Simulation summary

Calculations on melilite-type Be<sub>2</sub>Nd<sub>2</sub>O<sub>7</sub>Si with DFT (PBEsol) yield a net magnetic moment μ of 0.50 Bohr magnetons per atom. Experiment gives it a saturation moment per atom of 0.2033 μB (2 K, field-saturated magnetisation at 12 T). With MS-B86bl, we obtain for the (11-20) surface of MnPtGe (P-6m2) (4.2 Å film) a net magnetic moment μ of 1.38 Bohr magnetons per atom. Calculations on the CoNi<sub>2</sub>Pt<sub>3</sub> (100) surface (C2/m) (t<sub>film</sub> = 12.9 Å) with PBEsol+SOC yield a net magnetic moment μ of 0.71 Bohr magnetons per atom. With r2SCAN meta-GGA, we obtain for H<sub>4</sub>I<sub>2</sub>O<sub>2</sub>V (C2/m) a net magnetic moment μ of 0.33 Bohr magnetons per atom. With HSE06 hybrid DFT, we obtain for the Co<sub>5</sub>Ga<sub>4</sub>Mn (110) surface (P4/mmm) (t<sub>film</sub> = 8.0 Å) a net magnetic moment μ of 1.13 Bohr magnetons per atom. With r2SCAN meta-GGA, we obtain for the monoclinic wolframite-type copper(II) tungstate (010) surface (t<sub>film</sub> = 16.6 Å) (remark: not the ground state; doubtful: two programs disagree under PBEsol) a net magnetic moment μ of 0.17 Bohr magnetons per atom. With DFT (PBEsol), we obtain for a thin (110)-oriented layer of GdHg (ca. 13 Å thick, outermost gadolinium exchanged for manganese) a net magnetic moment μ of 3.07 Bohr magnetons per atom. Calculations on the IrMn<sub>3</sub> (111) surface (Pm-3m) (t<sub>film</sub> = 4.1 Å) with r2SCAN meta-GGA yield a net magnetic moment μ of 3.47 Bohr magnetons per atom.